| compound | space group | case | experimental value | method | remark | result |
|---|---|---|---|---|---|---|
| SeAt | P-1 | - | - | PET-MAD-S 1.6+D3(BJ) (machine-learned potential) | doubtful: it relaxed to a cell whose proportions differ from the given one's by over 8% | volume 41.1 Å3/atom |
| TaHfW₃ | I4mm | on the lattice of TaNbW3 | - | r2SCAN | - | room-temperature resistivity 10.0 μΩ-cm |
| ScYPtGa | Amm2 | - | - | PBEsol | without LO-TO splitting | ω_max(Γ) 232 cm^-1 |
| PbCd₂SSe₂ | P-3m1 | on the lattice of PbSn2SSe2 | - | HSE06 | - | calculated minimum direct band gap 1.379 eV |
| NbW | P4/nmm | - | - | LDA | - | volume 16.1 Å3/atom |
| L10 NiFe | P4/mmm | - | volume 11.49 Å³/atom (diffraction) | LDA | - | volume 10.3 Å3/atom |
| CaY₂SnO₆ | R3 | - | - | LDA | - | formation energy from the elements -3.28 eV per atom |
| YScSi | I4/mmm | - | - | r2SCAN | - | N(E) within ~0.2 eV of E_F 1.103 states/eV per atom; modulus of rigidity (Hill average) 55.50 GPa; E_VRH 134.9 GPa; elastic stiffness coefficient c11 132.9 GPa; elastic stiffness coefficient c12 52.81 GPa; elastic stiffness coefficient c13 38.61 GPa |
| Ni₅Cd | P4/mmm | - | - | r2SCAN | - | calculated band gap 0.00 eV |
| BaC₂ | C2/c | - | - | HISS | - | calculated minimum direct band gap 3.922 eV |
| KCuSe | Cmcm | - | KCuSe (P63/mmc): volume 24.06 Å³/atom (diffraction) | HSE03 | - | volume 36.1 Å3/atom |
| ordered Cd₀.₃₇₅Mg₀.₆₂₅S₀.₇₅Se₀.₂₅ | P3m1 | - | - | MACE-MPA-0 (machine-learned potential) | without LO-TO splitting | ω_max(Γ) 372 cm^-1 |
| BaCa3Al8 | P3m1 | - | - | LDA | - | calculated band gap 0.00 eV |
| ordered Zn₀.₂Cd₀.₈S₀.₄Se₀.₆ | R3m | -2% biaxial strain in the (0001) plane | - | r2SCAN+rVV10 | - | volume 25.2 Å3/atom |
| L12 Mn₃Ge | - | +2.4% uniaxial strain along [001], other dimensions held | - | PBEsol | without LO-TO splitting | ω_max(Γ) 295 cm^-1 |
| HfPdGa | P-6m2 | - | HfPdGa (P-62c): volume 16.99 Å³/atom (293 K, diffraction) | PBEsol | - | volume 16.5 Å3/atom |